## K3As11 in No. 5
r2SCAN results
volume: 34.4 Å³/atom
expt.: K3As11 (Pbcn): volume 30.00 Å³/atom (diffraction)